1. VCoSi (F-43m): DFT-PBEsol K_0 208 GPa
2. TaP (Fm-3m): MACE-MPA-0 (machine-learned potential) K_0 208 GPa; vs lab value: TaP (I41md): bulk modulus 225 GPa (synchrotron XRD in a diamond anvil cell)
3. zinc-blende BeSe (F-43m): DFT-r2SCAN K_0 80 GPa; vs lab value: bulk modulus 92.2 GPa (zinc blende (B3), powder, 300 K)
4. fcc Ag: DFT-PBEsol K_0 120 GPa; vs lab value: bulk modulus 101 GPa (fcc, 298 K)
5. AlGa5Sb6 (Cm): PET-OMat-S (machine-learned potential) K_0 44 GPa
6. Al3PAsSb (P3m1): PET-OMat-S (machine-learned potential) K_0 63 GPa
7. CuO (P63mc): DFT-PBEsol K_0 150 GPa
8. HfN (Fm-3m), constrained to the TiN lattice: DFT-PBEsol K_0 637 GPa; vs lab value: unstrained HfN (rock salt, Fm-3m): bulk modulus 306 GPa (from single-crystal elastic constants)